{"compound": "MoTlF6", "space_group": "#225", "method": "MACE-MPA-0 (machine-learned potential)", "remark": "without LO-TO splitting", "ω_max(Γ) [cm^-1]": 658}
{"compound": "CoAu5Ga2Bi2", "space_group": "#156", "method": "DFT-PBEsol", "E_f [eV atom⁻¹]": 0.0}
{"compound": "1T-SnSe2", "space_group": "#164", "method": "DFT (LDA)", "remark": "doubtful: it relaxed to a cell whose proportions differ from the given one's by over 8%", "cell volume per atom [Å^3/atom]": 24, "experiment": "volume 25.74 Å³/atom (diffraction)"}
{"compound": "monoclinic BaBiO3", "space_group": "#12", "system": "+3.6% shear deformation between [010] and [100]", "method": "DFT-r2SCAN", "energy difference ΔE with respect to the unstrained lattice [meV/atom]": 2.326, "shear stress [GPa]": 1.280}
{"compound": "Li", "space_group": "Im-3m", "method": "DFT (LDA)", "D(E) averaged from about 0.2 eV below to about 0.2 eV above EF [states/eV per atom]": 0.477, "average vF [10⁵ m/s]": 8.235, "GH [GPa]": 4.93, "Young's modulus (Voigt–Reuss–Hill average) [GPa]": 13.37, "C11 [GPa]": 16.17, "C12 [GPa]": 15.20, "experiment": "shear modulus 2.83 GPa (acoustic pulse-echo), Young's modulus 11.7 GPa (bcc), C11 13.4 GPa (bcc, single crystal), C12 11.44 GPa (bcc, single crystal, 298 K)"}
{"compound": "Zn2BiSbO6", "space_group": "#148", "method": "evGW@r2SCAN", "theoretical bandgap [eV]": 4.1}
{"compound": "RbCaRhF6", "space_group": "#216", "method": "DFT-HSE06", "density ρ [g/cm3]": 4.361, "average nearest-neighbor distance [Å]": 2.155, "lattice constant a [Å]": 8.050, "mean bond length between the Ca site and its 12 nearest neighbours [Å]": 2.847}
{"compound": "CaNiCl6", "space_group": "R-3", "method": "DFT-r2SCAN", "B0 [GPa]": 31}